Computed values

compound; space group; case; method; remark; result; observed
CaCdOTe; P63mc; -; MACE-MPA-0+D3(BJ) (machine-learned potential); without LO-TO splitting; highest zone-center phonon 451 cm-1; -
zinc aluminum selenide; P-42m; -; MS2; -; calculated smallest direct gap 2.650 eV; ZnAl2Se4 (I-4): band gap = 3.52 eV (at 13 K, by optical spectroscopy, on a single crystal)
KTlSr2Br6; R3; -; HSE; -; "density 3.760 g/cm³; mean distance to the nearest neighbour 3.100 Å; lattice constant a 8.118 Å; lattice constant c 20.85 Å; mean distance from the Sr site to its 6 nearest neighbours 3.059 Å"; -
SrGaAlTe4; P4/nbm; in the unit cell of BaGaAlTe4; r²SCAN; -; calculated smallest direct gap 1.398 eV; -
LuTeH; P-6m2; -; GGA-PBEsol; -; static dielectric constant 17; -
BaCd3Sn2O8; Pm; -; r²SCAN; -; "density 7.269 g/cm³; mean distance to the nearest neighbour 2.159 Å; lattice constant a 5.746 Å; lattice constant b 3.261 Å; lattice constant c 10.24 Å; β of the conventional cell 90.30 °"; -
CaSe2; I4/mcm; -; r²SCAN; -; "lattice constant a 6.267 Å; lattice constant c 7.531 Å; density 4.446 g/cm³; mean distance to the nearest neighbour 2.627 Å"; -
KNa2As; Fm-3m; -; PET-OMat-S (machine-learned potential); -; "shear modulus (Hill average) 10.93 GPa; Young's modulus (Hill average) 27.66 GPa; elastic constant C11 31.87 GPa; elastic constant C12 13.59 GPa; elastic constant C44 12.31 GPa; Poisson's ratio (Hill average) 0.266"; -